At the vdW-DF-cx level, HfNbMo3 in R3m shows a D(E) averaged from about 0.2 eV below to about 0.2 eV above E_F of 0.673 states/eV per atom. At the PET-OMat-S (machine-learned potential) level, MgIn2P2 in P6_3/mmc shows an incompressibility of 54 GPa. At the LDA level, GeSb2S4 in R-3m ((0001)-plane biaxial strain: -3%) shows an E_strained − E_unstrained of 15.70 meV per atom and an average in-plane normal stress (+ tensile, − compressive) of -4.000 GPa. At the rev-vdW-DF2 level, SrCaI4 in P2/m shows a min. optical phonon freq. at Γ (imag. as negative) of 35.47 cm^-1. According to GGA-PBEsol, NiSn4 in I4/mmm ((001)-plane biaxial strain: -1.2%) (remark: doubtful) has an E_strained − E_unstrained of 3.224 meV per atom. According to MS1, HfIr2Ga in I4/mmm has a D(E) averaged from about 0.2 eV below to about 0.2 eV above E_F of 0.218 states/eV per atom and an average Fermi velocity of 8.969 10⁵ m/s. At the MVS level, Sn2PtS4Se2 in P3m1 shows a hole effective mass m_h* harmonically averaged over directions of 1.313 m0. According to HSE, CsLiSO4 in F-43m has an E_f of -2.04 eV per atom. At the GGA-PBEsol level, K4BeAs2 in R-3m (remark: without LO-TO splitting) shows a highest-frequency Γ mode without LO–TO splitting of 777 cm^-1. According to revTPSS, CuPt-ordered Ga2AsP has a computed band gap of 1.14 eV. As measured, Ga2AsP (alloy, F-43m) has a band gap of 2.0 eV (300 K). At the GGA-PBEsol level, LaYPS in R3m shows a room-temperature resistivity of 15.1 μΩ-cm. At the r²SCAN+rVV10 level, K4CuP2S8 in P-1 shows a magnetization M of 0.07 μB/atom. At the r²SCAN level, WO3 in Pm-3m (+3.6% biaxial strain in the (111) plane, other dimensions held) (remark: without LO-TO splitting) shows a highest-frequency Γ mode without LO–TO splitting of 512 cm^-1. At the GGA-PBEsol level, Fe5Al4Si in P4/mmm (remark: without LO-TO splitting) shows a highest-frequency Γ mode without LO–TO splitting of 373 cm^-1. At the HSE level, ZrSi2C3 in Imm2 ((100)-plane biaxial strain: -1.2%) shows a unit-cell parameter a of 3.223 Å, a cell parameter along the b axis of 9.789 Å, a length of lattice vector c of 4.501 Å, a calculated density of 4.290 g cm⁻³, a mean nearest-neighbour distance of 1.911 Å and a smallest first-neighbour distance of zirconium of 2.137 Å. According to GGA-PBEsol, Zr2MoIn in P4/mmm has a mean atomic volume of 19.8 Å^3/atom.